With r²SCAN, we obtain for Na2PdC2 in P-3m1 a lattice dilation term of the bandgap temperature coefficient at 300 K of -0.06 meV/K, a thermal-expansion term of the zero-point band-gap renormalisation of 2 meV and a ΔEg(300 K) from thermal expansion (incl. zero-point) of -11 meV.
With r²SCAN, we obtain for high-pressure clinoenstatite (magnesium metasilicate) a lattice dilation term of the bandgap temperature coefficient at 300 K of -0.14 meV/K, a thermal-expansion term of the zero-point band-gap renormalisation of -61 meV and a ΔEg(300 K) from thermal expansion (incl. zero-point) of -82 meV.
Calculations on zinc-blende aluminium nitride with r²SCAN yield a bandgap temperature coefficient dE_g/dT at 300 K of -0.35 meV/K, an energy gap shift due to zero-point motion of -360 meV, a band gap renormalization at 300 K of -413 meV, an Eg(300 K) − Eg(0 K) of -53 meV and an average electronic dielectric constant of 4.30. Measurements on it find an electronic permittivity of 4.2 (zinc blende).
Calculations on clinopyroxene MgGeO3 in C2/c with r²SCAN yield an explicit (electron-phonon) part of the temperature derivative of the energy gap at 300 K of -0.75 meV/K, an electron-phonon zero-point renormalization of the band gap (fixed lattice) of -543 meV and an electron-phonon renormalization of the band gap at 300 K (fixed lattice) of -653 meV.
With r²SCAN, we obtain for Ag2SiS3 in P21/c an explicit (electron-phonon) part of the temperature derivative of the energy gap at 300 K of -0.51 meV/K, an electron-phonon zero-point renormalization of the band gap (fixed lattice) of -117 meV and an electron-phonon renormalization of the band gap at 300 K (fixed lattice) of -228 meV.
Calculations on ordered InAs0.5P0.5 in I-42d with r²SCAN yield a lattice dilation term of the bandgap temperature coefficient at 300 K of -0.07 meV/K, a thermal-expansion term of the zero-point band-gap renormalisation of -20 meV and a ΔEg(300 K) from thermal expansion (incl. zero-point) of -30 meV.
Calculations on Sc6WO12 in R-3 with r²SCAN yield a bandgap temperature coefficient dE_g/dT at 300 K of -0.72 meV/K, an energy gap shift due to zero-point motion of -777 meV, a band gap renormalization at 300 K of -890 meV, an Eg(300 K) − Eg(0 K) of -113 meV and an average electronic dielectric constant of 4.80.
Calculations on stannic sulfide in Fd-3m with r²SCAN yield a bandgap temperature coefficient dE_g/dT at 300 K of -0.55 meV/K, an energy gap shift due to zero-point motion of -129 meV, a band gap renormalization at 300 K of -235 meV, an Eg(300 K) − Eg(0 K) of -106 meV and an average electronic dielectric constant of 6.40. Experiment gives SnS2 (P-3m1) an electronic permittivity of 7.6 (in the basal plane).